1. MoWO6 in P4cc, no. 103, -1.5% equibiaxial strain in (001): r²SCAN computed band gap 1.29 eV
2. Al7Ni in C2/m, no. 12, -2.25% equibiaxial strain in (001): PBE (remark: doubtful: the k-mesh, or the interpolation on it, may be too coarse) density of states within about 0.2 eV of the Fermi level 0.392 states/eV per atom
3. PtSSe, nanosheet, +1.6% in-plane biaxial strain: PBEsol (remark: doubtful) ionization energy 5.61 eV
4. Sn3Si3C4Ge2 in P3m1, at 20 GPa: PBEsol computed band gap 0.00 eV
5. CuSiSb2 in P4/mmm: PBE lowest optical phonon at the zone centre (negative if imaginary) -82.39 cm⁻¹
6. LiNa3S4 in P3m1, no. 156, -1% equibiaxial strain in (0001): r²SCAN0 computed band gap 3.25 eV
7. InAu2 in Amm2, no. 38, +1.5% equibiaxial strain in (001): PBE lattice constant a 4.462 Å, lattice constant b 3.397 Å, lattice constant c 15.99 Å, density 13.94 g/cm³, mean distance to the nearest neighbour 2.892 Å, shortest distance from Au to its first shell of neighbours 2.865 Å
8. In7N2P3As2 in Cm, no. 8, -1% equibiaxial strain in (010): LDA computed band gap 0.00 eV
9. IrCo3 in R-3m: PBEsol net magnetic moment 1.28 μB/atom
10. ErLaPAs in R3m, no. 160, uniaxially strained by +1.5% along [0001]: r²SCAN mean Fermi velocity 0.844 10⁵ m/s, largest spin moment on one atom 2.793 μB
11. GaIn2As3 in P3m1, no. 156: PBEsol lowest optical phonon at the zone centre (negative if imaginary) 38.40 cm⁻¹
12. K2TaVO6 in P4mm: MACE-MPA-0 (machine-learned potential) lowest optical phonon at the zone centre (negative if imaginary) -232.8 cm⁻¹
13. NbReS2Se2 in P-6m2: rev-vdW-DF2 density of states within about 0.2 eV of the Fermi level 0.731 states/eV per atom, spin polarisation near the Fermi level 15.97 %, largest spin moment on one atom 0.300 μB
14. MnTe, sheet: PBEsol spin polarisation near the Fermi level 60.13 %, largest spin moment on one atom 1.587 μB
15. Sn4CuAg11 in Pmm2, no. 25, -2.4% equibiaxial strain in (001): PBE volume 18.7 Å³/atom
16. In2O3 in C2/m, no. 12, -1% equibiaxial strain in (100): r²SCAN+D4 mean electron effective mass 0.19 m_e; vs measured: unstrained In2O3 (cubic, Ia-3): electron mass 0.3 m_e
17. NbNi3 in Pmmn, -1% biaxial strain in the (001) plane: PBE lattice constant a 4.211 Å, lattice constant b 5.061 Å, lattice constant c 4.593 Å, density 9.128 g/cm³, mean distance to the nearest neighbour 2.525 Å, shortest distance from Nb to its first shell of neighbours 2.535 Å; vs measured: NbNi3 (Pmmn): a = 4.26, b = 5.116, c = 4.565 Å (diffraction, on the paper's own axes)
18. Ta2LuY5O14 in C2/m, no. 12, lattice parameters set to LaY5Ta2O14 values: PBEsol mean distance to the nearest neighbour 2.090 Å, mean distance from the Lu site to its 8 nearest neighbours 2.477 Å
19. Sr2TiNbO6 in P4/mmm: PBEsol lattice constant a 3.959 Å, lattice constant c 7.919 Å, density 5.512 g/cm³, mean distance to the nearest neighbour 2.121 Å, shortest distance from O to its first shell of neighbours 1.964 Å, longest distance from O to its first shell of neighbours 1.996 Å
20. GaLiSSe in P3m1, no. 156, -1% equibiaxial strain in (0001): PBE+D3(BJ) lattice constant a 3.823 Å, lattice constant c 13.00 Å, density 3.788 g/cm³, mean distance to the nearest neighbour 2.401 Å, shortest distance from Ga to its first shell of neighbours 2.432 Å, longest distance from Ga to its first shell of neighbours 2.492 Å
21. Ru in I4/mmm, no. 139: PBE volume 14.3 Å³/atom; vs measured: Ru (P63/mmc): volume 13.55 Å³/atom (diffraction)
22. Hg3PbS4 in R3m, no. 160: PBEsol (remark: doubtful: the gap is so narrow that the bands may be inverted) mean electron effective mass 0.08 m_e
23. rock-salt BaS in Fm-3m, no. 225: GW (G0W0@PBE) computed smallest direct gap 3.489 eV; vs measured: smallest direct gap 3.94 eV (NaCl structure, 2 K, at X)
24. MgLi6O4 in P63mc, no. 186: PBE mean electron effective mass 0.60 m_e
25. ZnCoTe2 in P3m1, no. 156, +1.5% biaxial (11-20) strain at constant perpendicular cell length: PBE net magnetic moment 0.53 μB/atom
26. Mg6S3Te2Se in P31m, -0.5% biaxial strain in the (0001) plane: PBE strain normal to the (0001) plane 0.444 %
27. Fe2BiTiO6 in R3, no. 146, +3% equibiaxial strain in (0001): PBE net magnetic moment 0.00 μB/atom
28. NiPd2PtGe4 in Pm, no. 6, -0.75% equibiaxial strain in (001): PBE volume 15.9 Å³/atom
29. SnZnN2 in F-43m, no. 216: PBEsol energy relative to the R3m order 10.42 meV/atom
30. SnHfS4 in Cmmm, no. 65, uniaxial strain ∥ [100]: +1.5%, transverse dimensions constant: PBEsol density of states within about 0.2 eV of the Fermi level 0.079 states/eV per atom, energy relative to the unstrained cell 2.791 meV/atom, uniaxial stress, positive in tension 2.757 GPa
31. SnSiO4 in I41md, no. 109, uniaxial strain ∥ [001]: +1%, transverse dimensions constant: mBJ computed band gap 3.64 eV
32. PbTaCSn in P3m1, no. 156: SevenNet-l3i5 (machine-learned potential) (remark: without LO-TO splitting) highest zone-center phonon frequency 642 cm-1